Calculated properties

rock-salt NaBr in Fm-3m, cubic, at 2 GPa by DFT (PBEsol) (remark: without LO-TO splitting) -> top zone-centre optical mode 168 cm-1 [experimental value: NaBr (Fm-3m): highest zone-centre phonon 135 cm⁻¹ (film, far-infrared transmission)]
KO3Br in R3m, rhombohedral, +2.4% biaxial strain in the (0001) plane by DFT (PBEsol) (remark: without LO-TO splitting) -> top zone-centre optical mode 769 cm-1
marcasite-type OsP2 in Pnnm, orthorhombic by DFT (LDA) (remark: without LO-TO splitting) -> top zone-centre optical mode 543 cm-1
InAuPdSb in P3m1 by DFT (r2SCAN) (remark: without LO-TO splitting) -> top zone-centre optical mode 177 cm-1
Cs2HgO2 in I4/mmm, tetragonal by PET-OMAD-S (machine-learned potential) (remark: without LO-TO splitting) -> top zone-centre optical mode 605 cm-1
SrCd2As2 in P-3m1, trigonal by PET-OMAD-S (machine-learned potential) (remark: without LO-TO splitting) -> top zone-centre optical mode 167 cm-1
cubic BaF2 in Fm-3m, cubic, -1.5% uniaxial strain along [110] by DFT (PBEsol) (remark: without LO-TO splitting) -> top zone-centre optical mode 248 cm-1 [experimental value: unstrained BaF2 (fluorite, Fm-3m): highest zone-centre phonon 240.9 cm⁻¹ (single crystal, 300 K, Raman spectroscopy)]
SrLiP in P63/mmc, hexagonal by PET-OMAD-S (machine-learned potential) (remark: without LO-TO splitting) -> top zone-centre optical mode 411 cm-1
rock-salt LaP, at 8 GPa by BLYP (remark: without LO-TO splitting) -> top zone-centre optical mode 180 cm-1
ScInN2 in P4/nmm by MACE-MPA-0 (machine-learned potential) (remark: without LO-TO splitting) -> top zone-centre optical mode 589 cm-1
CdTe, +2% biaxial strain in the (001) plane by DFT (PBEsol) (remark: without LO-TO splitting) -> top zone-centre optical mode 139 cm-1 [experimental value: unstrained CdTe (F-43m): highest zone-centre phonon 141 cm⁻¹ (Raman scattering)]
TiWCuNi in F-43m, cubic by PET-OMat-S (machine-learned potential) (remark: without LO-TO splitting) -> top zone-centre optical mode 215 cm-1
fluorite-type NbH2, -2.4% uniaxial strain along [001] by DFT (r2SCAN) (remark: without LO-TO splitting) -> top zone-centre optical mode 1311 cm-1
NaLi2As in Fm-3m, cubic by DFT (LDA) (remark: without LO-TO splitting) -> top zone-centre optical mode 341 cm-1
ordered Mg0.5Zn0.5O in P-6m2, hexagonal, -2% uniaxial strain along [1-100] by PET-OMat-S (machine-learned potential) (remark: without LO-TO splitting) -> top zone-centre optical mode 503 cm-1
Mo3Ag in Cmmm by SevenNet-0 (machine-learned potential) (remark: without LO-TO splitting) -> top zone-centre optical mode 150 cm-1